compound; symmetry; case; method; result; experimental value
Ti6O; P-31m; -; r2SCAN; atomic volume 15.2 Å³/atom; volume 15.43 Å³/atom (diffraction)
monoclinic LaO₄Sb; No. 14; (100) face; r²SCAN+rVV10; E_vac − E_VBM 6.05 eV; -
orthorhombic Cu₃Se₂Te₂V; No. 35; -; r2SCAN; atomic volume 23.7 Å³/atom; -
rhombohedral Al₄As₄CdS; No. 160; -; r²SCANh; atomic volume 23.2 Å³/atom; -
PdRh2Te6; C2/m; -; r2SCAN; formation energy -0.41 eV atom⁻¹; -
tetragonal NbPd₆Zr; No. 123; -; r2SCAN; "shear modulus of elasticity 77 GPa; elastic modulus (E) 204 GPa"; -
cubic CdSe₄Zn₃; No. 215; -; r²SCAN+rVV10; "elongation of the Wulff polyhedron 1; ECS flatness 1; Wulff area ratio A_{hkl}/A_total for the dominant form 96 %; ⟨γ⟩_Wulff 0.527 J/m^2; formation energy at a particle size of 5 nm -0.687 eV atom⁻¹; sphericity Ψ of the equilibrium particle shape 0.92"; -
cubic Gd₃MgO; No. 221; -; HSE06; computed band gap 0.00 eV; -
orthorhombic C₇RuSi₄V₂₀; No. 35; -; r²SCAN, harmonic; "lowest zone-centre optical mode frequency calculated with r2SCAN (negative if imaginary) -119 cm^-1; r2SCAN maximum zone-center phonon frequency without the nonanalytic correction 639 cm^-1; r2SCAN minimum phonon frequency ω_min over cell-doubling modes (< 0 if imaginary) -136 cm^-1; max. imag. phonon freq. (r2SCAN, listed as negative, 0 if none) -136 cm^-1; highest r2SCAN phonon frequency 646 cm^-1"; -
monoclinic Hf₃OZr; No. 8; (100) face; r2SCAN; γ_surf 1.86 J/m^2; -
hexagonal Al₃Ni₂Y; No. 191; -; r2SCAN; atomic volume 15.7 Å³/atom; -
trigonal BiSe₃Si; No. 162; -; the study of doping limits (r²SCAN+rVV10, against HSE06's band edges); "n-type doping limit below the conduction band minimum 0.12 eV; EF − EV at the p-type doping limit -0.21 eV"; -